First-principles data

rhombohedral GeP2S6 (R3) | r2SCAN+rVV10 | volume 21.2 Å³ per atom
TlBi2Te (P4/mmm) | r2SCAN+rVV10 | volume 33.0 Å³ per atom
rhombohedral InGaAsP (R3m) | DFT (r2SCAN) | volume 24.3 Å³ per atom
La5CoGa2 (Pbam) | r2SCAN+rVV10 | volume 28.5 Å³ per atom
rhombohedral K4BeAs2 (R-3m) | DFT (r2SCAN) | volume 34.3 Å³ per atom [experimental value: volume = 34.33 Å³/atom (diffraction)]
tetragonal Na3Cd5 (I-4m2) | r2SCAN+rVV10 | volume 22.3 Å³ per atom
monoclinic lithium tetrachlorogallate (P2_1/c) | DFT (r2SCAN) | volume 24.7 Å³ per atom
luzonite-type InGa3P4 | DFT (r2SCAN) | volume 21.6 Å³ per atom
monoclinic Na3LiGa4Si8O24 (P2) | hybrid DFT (HSE06) | volume 10.5 Å³ per atom
tetragonal K2HgSnSe4 (I-42m) | HSEsol | volume 28.0 Å³ per atom [experimental value: volume = 28.27 Å³/atom (diffraction)]
monoclinic Mg2Cd5In5 (C2/m) | DFT (r2SCAN) | volume 23.1 Å³ per atom
orthorhombic CuIn3Sb2Te2 (Fmm2) | r2SCANh | volume 32.7 Å³ per atom
tetragonal CaCu2Sc2O6 (I4/mmm) | r2SCAN+U | volume 11.2 Å³ per atom
monoclinic Ag2HgGeS4 (Pc) | DFT (r2SCAN) | volume 23.2 Å³ per atom
CaPtO3 (Cmcm) | r2SCAN+rVV10 | volume 11.3 Å³ per atom [experimental value: volume = 11.40 Å³/atom (diffraction)]
stannite Cu2ZnSiTe4 (I-42m) | r2SCAN+rVV10 | volume 26.2 Å³ per atom
monoclinic V6GeC3 (P2_1/m) | DFT (r2SCAN) | volume 11.0 Å³ per atom
trigonal Ba4Ta2O9 (P321) | hybrid DFT (HSE06) | volume 17.3 Å³ per atom [experimental value: Ba4Ta2O9 (P63/m): volume = 17.83 Å³/atom (diffraction)]
dmitryivanovite (monocalcium aluminate) | hybrid DFT (HSE06) | volume 12.6 Å³ per atom [experimental value: volume = 12.76 Å³/atom (diffraction)]
triclinic La5C2I9 (P-1) | r2SCAN+rVV10 | volume 35.6 Å³ per atom
RbVO3 (Pbcm) | hybrid DFT (HSE06) | volume 17.9 Å³ per atom [experimental value: volume = 17.18 Å³/atom (diffraction)]
cubic LiCu2Ge (Fm-3m) | DFT (r2SCAN) | volume 12.4 Å³ per atom [experimental value: volume = 12.78 Å³/atom (diffraction)]
tetragonal ZnAl2GeN4 (I-42m) | HSEsol | volume 10.7 Å³ per atom
rhombohedral MgCoZr(PO4)3 (R3c) | r2SCAN+U | volume 12.6 Å³ per atom